Computed values

With HISS, we obtain for Ag2NbAsO6 (P-1) a calculated smallest direct gap of 4.326 eV.
Calculations on WMnCoGa (I4/mmm) with MACE-MPA-0 (machine-learned potential) yield a bulk modulus of 156 GPa.
With rVV10, we obtain for MoBr₆ (R3̄, #148) (P = 8 GPa) a volume of 23.7 Å³ per atom.
Calculations on monoclinic Cu₂SiS₃ (-1.5% (001) biaxial strain) with r2SCAN meta-GGA yield a volume of 17.1 Å³ per atom.
With r2SCAN meta-GGA, we obtain for alpha-V2O5 (Pmmn) (+1.5% biaxial strain in the (100) plane) a volume of 13.0 Å³ per atom. Experiment gives unstrained V2O5 (Pmmn) a volume of 12.65 Å³/atom (diffraction).
Calculations on PtMn (Pm3̄m, #221) with MACE-MPA-0 (machine-learned potential) (remark: not the ground state; without LO-TO splitting) yield a highest zone-center phonon of 187 cm⁻¹.
With r2SCAN meta-GGA, we obtain for Ru2RhAl (P2/m) a mean distance from the Al site to its 12 nearest neighbours of 2.684 Å.
Calculations on KBrF (I4/mmm, #139) with GGA-PBEsol yield a mean electronic relative permittivity of 2.854, a long-wavelength refractive index (mean over directions) of 1.689 and a birefringence (extraordinary less ordinary index) of 0.431.
Calculations on ZrAuCu₄ (F4̄3m, #216) with DFT-LDA yield a density of states within about 0.2 eV of the Fermi level of 0.556 states/eV per atom.
Calculations on La2Fe2Al2C (C2/m) (+1.6% biaxial strain in the (001) plane) with HSE06 hybrid DFT yield a calculated band gap of 0.00 eV.
Calculations on tantalum arsenide (I4₁md, #109) (+4.5% [001]/[110] shear strain) with r2SCAN meta-GGA (remark: without LO-TO splitting) yield a highest zone-center phonon of 262 cm⁻¹. In experiments on unstrained TaAs (non-centrosymmetric body-centred tetragonal, I41md), the highest zone-centre phonon is 260.9 cm⁻¹ (single crystal, 300 K, polarized Raman scattering).
Calculations on FeCo₂Ga₄ (I4/mmm, #139) with GGA-PBEsol yield a density of states within about 0.4 eV of the Fermi level of 0.518 states/eV per atom, a spin polarisation near the Fermi level of -1.78 %, a highest zone-centre vibration of the computed cell of 318.7 cm⁻¹ and a largest spin moment on one atom of 0.452 μB.
Calculations on ZrTa₂C (Cmmm, #65) with r2SCAN meta-GGA (remark: without LO-TO splitting) yield a highest zone-center phonon of 736 cm⁻¹.
Calculations on Si₇C (P4̄m2, #115) (P = 15 GPa) with r2SCAN meta-GGA yield a change in volume of -10.30 %.
With r2SCAN meta-GGA, we obtain for 4H-zinc sulphide (P6₃mc, #186) a volume of 19.6 Å³ per atom. Measurements on it find a volume of 19.81 Å³/atom (4-layer polytype, diffraction).
Calculations on Ti₃Ir₂ZnGaAl₂ (Amm2, #38) with r2SCAN meta-GGA yield a density of 8.772 g/cm³, a mean distance to the nearest neighbour of 2.620 Å, a lattice constant a of 2.975 Å, a lattice constant b of 12.56 Å, a lattice constant c of 7.267 Å and a mean distance from the Zn site to its 11 nearest neighbours of 2.695 Å.